First-principles data

- ordered In$_{0.75}$Ga$_{0.25}$P$_{0.5}$As$_{0.5}$ (010) (space group Cm, monoclinic), 10.4 Å thick film: DFT (PBE) electron affinity 4.14 eV
- Bi2Te2S (space group R3m), sheet, 2 layers: HSE06@PBE calculated band gap 0.94 eV [observed: bulk Bi2Te2S (R-3m): band gap 0.22 eV (polycrystal, from the Seebeck coefficient against temperature)]
- LiBGeO4 (space group I-4), neutral B vacancy, 35-atom cell: HSE06@PBE calculated widest gap near the Fermi level 3.510 eV, calculated gap between filled and empty levels 2.366 eV, net spin moment of the cell 3 μB, largest spin moment on one atom 0.393 μB
- ordered Cd$_{0.5}$Zn$_{0.5}$Al$_{0.5}$Ga$_{1.5}$O$_4$ (space group R3m, rhombohedral): PBEsol+U volume 10.7 Å³ per atom
- SnSe2, sheet: DFT (PBEsol) ionization potential 5.93 eV
- SnZnO$_3$ (space group R32, rhombohedral), Sb dopant on a Sn site (SbSn), substituted fraction x = 1/8: DFT (PBEsol) (remark: doubtful: it includes the strain energy of another functional's geometry) substitution energy 1.50 eV
- Ni2PAs (space group P-6m2): rVV10 density of states within about 0.2 eV of the Fermi level 0.496 states/eV per atom, mean Fermi velocity 5.611 10⁵ m/s
- SnSSe (space group P3m1, trigonal), sheet, 1L: HSE03 (remark: doubtful) ionization potential 6.70 eV
- wurtzite InSb (space group P63mc), (11-20) surface, 4.7 Å film: DFT (PBEsol) (remark: doubtful: it includes the strain energy of another functional's geometry) surface energy 0.35 J/m²
- HfS2, sheet: DFT (PBE) ionization potential 6.61 eV
- NiMnTe$_2$ (10$\bar{1}$0) (space group P$\bar{3}$m1, trigonal), 10.5 Å thick film: WC net magnetic moment 0.86 μB per atom
- Al$_3$PAs$_2$ (100) (space group I$\bar{4}$m2, tetragonal), 10.0 Å thick film: HSE06@PBE calculated smallest direct gap 1.836 eV
- Sn$_8$AuPd (space group C222, orthorhombic): DFT (PBE) (remark: doubtful) density of states within about 0.2 eV of the Fermi level 0.438 states/eV per atom
- C49 HfSi$_2$ (001) (space group Cmcm, orthorhombic), 7.3 Å thick film: MACE-MPA-0 (machine-learned potential) surface energy 1.85 J/m²
- hcp Al (0001) (space group P6$_3$/mmc, hexagonal), 11.7 Å thick film: DFT (PBE) surface energy 0.77 J/m² [observed: Al (Fm-3m): mean surface energy 0.98 J/m² (solid-vapor surface)]
- Ca2N (space group R-3m), (11-20) surface, 5.3 Å film: CHGNet 0.3.0 (machine-learned potential) surface energy 0.60 J/m²